Calculated properties

Sn2PbCaO6 [P4/mmm, tetragonal] was studied in SCAN (remark: doubtful: it includes the strain energy of another functional's geometry), where its heat of formation equals -2.0 eV atom⁻¹.

MnVO3 [R3c] was studied in LAK, where its magnetic moment per atom equals 1.2 μB per atom.

A 2D slab of WNbS2Te2 was studied in DFT-PBEsol, where its heat of formation equals -0.6 eV atom⁻¹.

chalcopyrite AlCuS2 was studied in DFT (LDA), where its calculated bandgap energy equals 1.9 eV. Experimentally, AlCuS2 (I-42d) has a band gap of 3.5 eV (optical absorption and thermoreflectance).

Pb2AsTaO6 [Pmm2, orthorhombic] (same cell size and shape as Pb2SbTaO6) was studied in rev-vdW-DF2, where its average nearest-neighbor distance ⟨dNN⟩ equals 2.003 Å and its average of the 5 shortest interatomic distances from the As site equals 2.126 Å.

SnCd2Pb2Te5 [R3m, rhombohedral] was studied in DFT-PBEsol, where its heat of formation equals -0.3 eV atom⁻¹.

Within GFN1-xTB (tight binding), zincblende BP [F-43m, cubic] (-3% (001) biaxial strain) is found to have a calculated bandgap energy of 1.7 eV. In experiments on unstrained BP (zinc blende, F-43m), the band gap is 2.02 eV (single crystal, 298 K, indirect, photo-emf at Au contact).

Ge3SiO8 [R-3] (+2.4% biaxial strain in the (0001) plane, other dimensions held) was studied in rigid-ion Morse (force field), where its energy difference ΔE with respect to the unstrained lattice equals 20.44 meV/atom and its average in-plane stress (tensile positive) equals 14.66 GPa.

Within DFT-PBEsol, ordered Hf0.5Zr0.5O2 [P21, monoclinic] ((010)-plane biaxial strain: +3.6%, cell clamped out of plane) (remark: doubtful) is found to have a direction-averaged hole mass mh (harmonic mean) of 2.886 mₑ.

A 2D slab of Bi2Te3 was studied in PBE+D3(BJ), where its average two-dimensional elastic modulus E2D equals 58.10 N/m.

NiPtFeMn [Cmmm, orthorhombic] was studied in DFT-r2SCAN, where its electronic density of states near the Fermi level (within about 0.2 eV) equals 0.739 states/eV per atom, its spin polarization around the Fermi energy equals -56.22 % and its highest spin moment of any atom equals 3.634 μ_B.

CsBa2PI2 [P-6m2] was studied in PBEsol+D3(BJ), where its calculated bandgap energy equals 1.1 eV.